We ran HSE06 on Pb(AsF6)F (P-1, no. 2) and found that its calculated minimum direct band gap is 6.18 eV.
We ran r²SCAN+D4 on MoSeI (F-43m, no. 216) and found that its net magnetization is 0.00 μB/atom.
When Ca2FeCrO5 (Ima2) is calculated with r²SCAN+U, the mean atomic volume is 12.2 Å³ per atom.
When ThNI (P-3m1, no. 164) is calculated with r²SCAN+rVV10, the crystallographic density D_x is 7.44 g/cc, the formation energy ΔE_cp relative to the most competing phases is 112 meV atom⁻¹ and the E_coh per atom is 6.15 eV per atom.
We ran r2SCAN on Na3BiMg2O6 (C2/m, no. 12) and found that its ε_elec from r2SCAN is 3.38.
When Sr2YWO6 (P21/c, no. 14) is calculated with r2SCAN, the largest atom-resolved magnetic moment is 0.37 Bohr magnetons, the net magnetization is 0.00 T and the energy by which FM order is favored over the best competing order is -4 meV per magnetic atom.
When Ba2TcO4 (C2/m, no. 12) is calculated with HSE06, the mean atomic volume is 18.9 Å³ per atom.
We ran r2SCAN on K2NiOsO6 (Fm-3m, no. 225) and found that its largest atom-resolved magnetic moment is 1.69 Bohr magnetons, its net magnetization is 0.00 T and its energy by which FM order is favored over the best competing order is -48 meV per magnetic atom.
When Si2O3Cl2 (P321, no. 150) is calculated with HSE06, the calculated electronic band gap is 7.35 eV.
We ran r²SCAN+rVV10 on (H3O)Li2(HF)2(HF2)F2 (P21/c, no. 14) and found that its net magnetization is 0.00 μB/atom.
When CsMnPdCl5 (Imma, no. 74) is calculated with PBE, the calculated electronic band gap is 1.25 eV.
Measurements on AgHgAsS3 (Cc) find a band gap of 1.9 eV (powder). We ran DD-RSH-CAM with spin-orbit coupling on laffittite (AgHgAsS3) and found that its calculated electronic band gap is 2.19 eV.
As measured, CsPbBr3 (Pnma) has a volume of 39.83 Å³/atom (diffraction). When CsPbBr3 (R-3) is calculated with HSEsol, the mean atomic volume is 43.2 Å³ per atom.
We ran PBE on Al2HfO5 (Cmcm) and found that its ΔE_f is -3.09 eV per atom.
We ran the learned potential PET-MAD, at its own relaxed structure and not DFT's on Ti2Ta7C6 (R-3, no. 148) and found that its V_0 (MLIP-relaxed structure) is 12.58 Å³ per atom, its formation energy ΔE_f with structures relaxed and evaluated by a machine-learned interatomic potential is -0.741 eV per atom and its formation energy with respect to competing phases, with relaxations and energies from the same ML interatomic potential is 53 meV atom⁻¹.
When Li2HfO3 (C2/c, no. 15) is calculated with r²SCAN0, the mean atomic volume is 9.8 Å³ per atom.